Computed values

MACE-MPA-0 (machine-learned potential) predicts that NbMo3C2N2 (#156) has a modulus of rigidity (Hill average) of 150.9 GPa, a modulus of elasticity (Hill average) of 399.6 GPa, a C11 of 572.7 GPa, a C12 of 250.4 GPa, a C13 of 270.6 GPa and a C33 of 695.2 GPa.
PBE+D3(BJ) predicts that γ-GaSe (R3m) has a modulus of rigidity (Hill average) of 19.52 GPa, a modulus of elasticity (Hill average) of 48.50 GPa and an energy relative to the P63mc phase of -0.40 meV per atom.
GFN1-xTB (tight binding) predicts that SnSi2Ge3 (Cm) (Cm order) has a modulus of rigidity (Hill average) of 32.63 GPa, a modulus of elasticity (Hill average) of 85.01 GPa, a largest normal-mode wavenumber at the simulation cell's Brillouin-zone center of 350.3 1/cm and an energy relative to the ordered Imm2 structure of 10.13 meV per atom.
PBE predicts that Cd2AsI (#160) has a modulus of rigidity (Hill average) of 5.91 GPa, a modulus of elasticity (Hill average) of 15.70 GPa, a C11 of 50.62 GPa, a C12 of 27.30 GPa, a C13 of 4.37 GPa and a C33 of 11.09 GPa.
MACE-MPA-0+D3(BJ) (machine-learned potential) predicts that CaSrSn2O6 (Fm-3m) has a modulus of rigidity (Hill average) of 87.98 GPa, a modulus of elasticity (Hill average) of 221.5 GPa, an energy relative to the P4/mmm phase of 2.02 meV per atom, a Poisson's ratio (Hill) of 0.259, a polycrystalline P-wave velocity of 6.884 km/s and a speed of sound (shear waves, polycrystal) of 3.927 km/s.
PBEsol gives Ga3As2Sb (#156) (on the lattice of In3As2Sb) a modulus of rigidity (Hill average) of 25.17 GPa, a modulus of elasticity (Hill average) of 52.11 GPa, a C11 of 52.97 GPa, a C12 of 3.56 GPa, a C13 of -0.49 GPa and a C33 of 56.94 GPa.
SevenNet-l3i5 (machine-learned potential) predicts that ScInSi2O7 (#5) has a modulus of rigidity (Hill average) of 63.93 GPa and a modulus of elasticity (Hill average) of 168.3 GPa.
PET-OMAD-S (machine-learned potential) gives PbSi7C8 (#160) a modulus of rigidity (Hill average) of 141.5 GPa, a modulus of elasticity (Hill average) of 341.4 GPa, a C11 of 408.1 GPa, a C12 of 106.4 GPa, a C13 of 62.79 GPa and a C33 of 464.6 GPa.
PET-OMat-S (machine-learned potential) predicts that Ag3Cu3Bi2 (#25) has a modulus of rigidity (Hill average) of 21.69 GPa and a modulus of elasticity (Hill average) of 59.28 GPa.
LDA gives Rb6BiAs (#123) a modulus of rigidity (Hill average) of 9.90 GPa, a modulus of elasticity (Hill average) of 25.42 GPa, a C11 of 37.83 GPa, a C12 of 4.07 GPa and a C13 of 17.00 GPa.
PET-OMAD-S+D3(BJ) (machine-learned potential) gives Si3GeO8 (#148) a modulus of rigidity (Hill average) of 208.5 GPa, a modulus of elasticity (Hill average) of 511.0 GPa, a C11 of 559.3 GPa, a C12 of 163.0 GPa, a C13 of 195.8 GPa and a C33 of 567.3 GPa.
PET-MAD-S 1.6 (machine-learned potential) predicts that Al4PAs2Sb (#25) has a modulus of rigidity (Hill average) of 37.73 GPa and a modulus of elasticity (Hill average) of 94.70 GPa.
PET-OMAD-S+D3(BJ) (machine-learned potential) gives Al4Te2SeS (#156) a modulus of rigidity (Hill average) of 23.00 GPa, a modulus of elasticity (Hill average) of 56.73 GPa, a C11 of 86.07 GPa, a C12 of 23.03 GPa, a C13 of 13.55 GPa and a C33 of 56.14 GPa.
LDA gives tetragonal TlS (#140) (remark: doubtful) a modulus of rigidity (Hill average) of 15.58 GPa, a modulus of elasticity (Hill average) of 41.02 GPa, a C11 of 57.95 GPa, a C12 of 20.97 GPa, a C13 of 23.26 GPa and a C33 of 91.95 GPa.
EAM (force field) gives Fe2CoPt (#47) a modulus of rigidity (Hill average) of 40.50 GPa, a modulus of elasticity (Hill average) of 112.5 GPa, a Poisson's ratio (Hill) of 0.390, a polycrystalline P-wave velocity of 4.195 km/s, a speed of sound (shear waves, polycrystal) of 1.785 km/s and a Debye temperature derived from elastic moduli of 262.8 K.
PBEsol predicts that CdZnSe2 (#156) has a modulus of rigidity (Hill average) of 19.66 GPa, a modulus of elasticity (Hill average) of 52.85 GPa, a C11 of 80.92 GPa, a C12 of 44.14 GPa and a C13 of 38.65 GPa.
In experiments on TlCl (CsCl type, Pm-3m), the shear modulus is 9.24 GPa (300 K, Hill average from single-crystal constants, ultrasonic pulse). In experiments on TlCl (Pm-3m), the Young's modulus is 24 GPa, the Poisson's ratio is 0.33 and the longitudinal speed of sound is 2.26 km/s (298 K). LDA gives TlI-type TlCl (#63) a modulus of rigidity (Hill average) of 9.12 GPa, a modulus of elasticity (Hill average) of 24.77 GPa, a total energy with respect to the NaCl-type structure of -17.58 meV per atom, a Poisson's ratio (Hill) of 0.358 and a polycrystalline P-wave velocity of 2.386 km/s.
Measurements on SnTe (Fm-3m) find a shear modulus of 19.7 GPa (ultrasonic pulse echo), a Young's modulus of 51.2 GPa (ultrasonic pulse echo), a C11 of 112.5 GPa (298 K), a C12 of 7.5 GPa (298 K), a C44 of 9.69 GPa (298 K) and a Poisson's ratio of 0.267 (isotropic average of measured elastic constants). r2SCAN gives rock-salt SnTe (Fm-3m) a modulus of rigidity (Hill average) of 30.95 GPa, a modulus of elasticity (Hill average) of 75.35 GPa, a C11 of 127.2 GPa, a C12 of 3.00 GPa, a C44 of 18.64 GPa and a Poisson's ratio (Hill) of 0.217.
SevenNet-0 (machine-learned potential) predicts that ScCu2InO4 (P2/m) has a modulus of rigidity (Hill average) of 31.94 GPa, a modulus of elasticity (Hill average) of 88.56 GPa, a Poisson's ratio (Hill) of 0.386, a polycrystalline P-wave velocity of 5.691 km/s, a speed of sound (shear waves, polycrystal) of 2.450 km/s and a Debye temperature derived from elastic moduli of 344.5 K.
PET-OMat-S+D3(BJ) (machine-learned potential) predicts that CaMg2PBi (#156) has a modulus of rigidity (Hill average) of 30.88 GPa, a modulus of elasticity (Hill average) of 76.50 GPa, a C11 of 90.11 GPa, a C12 of 35.63 GPa, a C13 of 27.84 GPa and a C33 of 78.47 GPa.
PET-MAD-S 1.6 (machine-learned potential) predicts that Li3BiO4 (#31) has a modulus of rigidity (Hill average) of 31.15 GPa, a modulus of elasticity (Hill average) of 80.80 GPa, a Poisson's ratio (Hill) of 0.297, a polycrystalline P-wave velocity of 4.588 km/s, a speed of sound (shear waves, polycrystal) of 2.466 km/s and a Debye temperature derived from elastic moduli of 359.0 K.
PET-MAD-S 1.6 (machine-learned potential) gives Sn3C2Ge (#119) a modulus of rigidity (Hill average) of 44.85 GPa, a modulus of elasticity (Hill average) of 116.2 GPa, a C11 of 155.2 GPa, a C12 of 52.05 GPa, a C13 of 73.34 GPa and a C33 of 143.2 GPa.
PET-OMat-S (machine-learned potential) predicts that ZrNb4VN6 (P3m1) has a modulus of rigidity (Hill average) of 89.04 GPa, a modulus of elasticity (Hill average) of 238.7 GPa, a C11 of 337.2 GPa, a C12 of 186.3 GPa, a C13 of 211.5 GPa and a C33 of 353.5 GPa.
PET-MAD-S 1.6+D3(BJ) (machine-learned potential) gives GeSSe (P3m1) a modulus of rigidity (Hill average) of 19.53 GPa, a modulus of elasticity (Hill average) of 50.26 GPa, a C11 of 129.0 GPa, a C12 of 55.04 GPa, a C13 of 12.64 GPa and a C33 of 32.42 GPa.
GFN1-xTB (tight binding) predicts that In2PAs (#166) has a modulus of rigidity (Hill average) of 40.66 GPa, a modulus of elasticity (Hill average) of 106.9 GPa, a C11 of 155.3 GPa, a C12 of 47.98 GPa, a C13 of 85.80 GPa and a C33 of 113.0 GPa.
CHGNet 0.3.0 (machine-learned potential) predicts that Ba2RuTaO6 (#225) has a modulus of rigidity (Hill average) of 42.74 GPa, a modulus of elasticity (Hill average) of 116.5 GPa, a Poisson's ratio (Hill) of 0.363, a polycrystalline P-wave velocity of 5.040 km/s, a speed of sound (shear waves, polycrystal) of 2.338 km/s and a Debye temperature derived from elastic moduli of 326.4 K.
SevenNet-l3i5 (machine-learned potential) predicts that TiGe2O6 (#5) has a modulus of rigidity (Hill average) of 18.02 GPa and a modulus of elasticity (Hill average) of 42.38 GPa.
SevenNet-0 (machine-learned potential) predicts that IrCoNi2Si4 (#6) has a modulus of rigidity (Hill average) of 49.92 GPa and a modulus of elasticity (Hill average) of 136.8 GPa.
GFN1-xTB (tight binding) gives Si7Ge (#215) a modulus of rigidity (Hill average) of 44.73 GPa, a modulus of elasticity (Hill average) of 113.5 GPa, a C11 of 125.9 GPa, a C12 of 60.02 GPa and a C44 of 54.88 GPa.
As measured, unstrained AgBr (rocksalt, Fm-3m) has a shear modulus of 9 GPa. PBE+D3 predicts that AgBr (#225) (on the lattice of AgCl) has a modulus of rigidity (Hill average) of 13.83 GPa, a modulus of elasticity (Hill average) of 39.33 GPa, a C11 of 141.7 GPa, a C12 of 54.35 GPa and a C44 of 4.73 GPa.
PET-OMat-S (machine-learned potential) gives TiTaCo2 (#123) a modulus of rigidity (Hill average) of 61.30 GPa, a modulus of elasticity (Hill average) of 166.0 GPa, a C11 of 262.8 GPa, a C12 of 142.1 GPa, a C13 of 154.7 GPa and a C33 of 283.8 GPa.
r2SCAN predicts that InAl2As2Sb (#156) has a modulus of rigidity (Hill average) of 33.43 GPa, a modulus of elasticity (Hill average) of 84.65 GPa, a C11 of 108.4 GPa, a C12 of 36.40 GPa and a C13 of 31.96 GPa.